Calculated properties

formula; symmetry; case; theory; remark; result; measured
hexagonal Mo6CaTe6; P-6; neutral interstitial molybdenum, 26 atoms/cell; HSE12s; -; "calculated HOMO-LUMO energy gap ΔEHL 0.000 eV; net spin magnetization integrated over the cell 2 Bohr magnetons; max. atomic spin moment ms 3.648 Bohr magnetons"; -
tetragonal In2PtRhBa; P4/nmm; -; HISS+SOC; -; calculated band gap 0.00 eV; -
rhombohedral Ni2Co3Ru2(11-20); R3m; t_film = 3.8 Å; PBEsol; -; "density of electronic states g(E) within roughly 0.2 eV on either side of the Fermi level 1.663 states/eV per atom; spin polarisation near the Fermi level -37.50 %; max. atomic spin moment ms 1.797 Bohr magnetons"; -
Hf3Si2; P4/mbm; Pd substituting for Si, 1 in 12; HSE06; -; energy of substitution 1.23 eV; -
orthorhombic In2ZnSc; Cmcm; neutral hydrogen in an interstitial position, relative to the pure elements, supercell of 32 atoms; r²SCAN; -; E_f 0.43 eV; -
CaAg5F8; I-4; -; WC; -; density of electronic states g(E) within roughly 0.4 eV on either side of the Fermi level 0.484 states/eV per atom; -
hexagonal Pt3Co; P-6m2; manganese substitutional on cobalt, 1 out of 9; PBEsol; doubtful; net spin magnetization integrated over the cell 27.63 Bohr magnetons; -
Rb2AgCl7; C2/m; (010) surface, 10.3 Å film; r2SCAN+D3(BJ)-ATM; -; E_vac − E_CBM 6.33 eV; -
triclinic InAl3Zn4N4O4; P1; -; PBEsol; -; "photon energy at which the absorption coefficient reaches 10 μm⁻¹ 3.240 eV; optical reflectivity at a wavelength of 589 nm 16.27 %; index of refraction at 589 nm 2.325; imaginary refractive index (589 nm) 0.226; index of refraction at 193 nm 2.316; imaginary refractive index (193 nm) 0.903"; -
monoclinic Ga4N2PAs; Cm; -; r²SCAN; -; minimum distance between any two atoms 1.950 Å; -
tetragonal AlNi2V(110); P4/mmm; t_film = 9.3 Å; LDA; doubtful: it includes the strain energy of another functional's geometry; surface energy per unit area 2.32 J m-2; -
tetragonal PdTi2Ge2; P4/mbm; -; r²SCAN; -; bulk modulus B0 150 GPa; -
CsCuSe4; P212121; neutral Se vacancy (next to 2 Cu and 1 Se), 48-atom cell, from the pure elements; r²SCAN; -; E_f 0.88 eV; -
MoTa; -; (001) surface slab, t_film ≈ 11 Å, surface ∥ parent {110}_cubic; HSE06; -; calculated band gap 0.00 eV; -
Al3Ti2; -; (100) surface slab, t_film ≈ 8 Å, surface ∥ parent {110}_cubic; r²SCAN; -; E_vac − EF 3.66 eV; -
monoclinic Fe4Mn3(110); C2/m; t_film = 7.6 Å; HSE06; doubtful; E_vac − EF 4.22 eV; -
MgPb2S2Se; P3m1; -; PBEsol; -; "elastic stiffness c13 46.84 GPa; elastic stiffness c33 96.31 GPa; elastic stiffness c44 42.86 GPa; Poisson's ratio from the Hill-averaged bulk and shear moduli 0.285; polycrystalline P-wave velocity 3.909 km/s; speed of sound (shear waves, polycrystal) 2.144 km/s"; -
Nb2RhCo; P4/mmm; -; r²SCAN; -; "a-axis length 2.810 Å; c 7.467 Å"; -
trigonal Sn4NbS8Se2; P-3m1; bismuth substitutional on selenium, 1 out of 6; r2SCAN+D3(BJ); doubtful: the cells may differ in a second way, such as a distortion that only some of them made, so their differences needn't come from the stated change; density of electronic states g(E) within roughly 0.4 eV on either side of the Fermi level 0.167 states/eV per atom; -
orthorhombic CoTi3; Imm2; -; PBEsol; -; bulk modulus B0 131 GPa; -
orthorhombic CdAg2GeS4; Pmn2_1; tin substitutional on germanium, 1 out of 4; MACE-MPA-0+D3(BJ) (machine-learned potential); -; energy of substitution 0.02 eV; -
corundum-type In2O3(0001); -; t_film = 7.3 Å; HSE06; -; calculated direct band gap 3.016 eV; bulk In2O3 (Ia-3): band gap 2.95 eV (ceramic, diffuse reflectance)
tetragonal Bi2O2Te; I4/mmm; iodine substitutional on tellurium, 1 out of 5; r²SCAN; -; "a-axis length 4.012 Å; c 12.81 Å; mean dopant–neighbour distance over the 22 closest atoms 3.784 Å; lattice volume change on a per-atom basis 1.332 %"; -
Cd2Si2P3As; C2; -; PBEsol; -; bulk modulus B0 79 GPa; -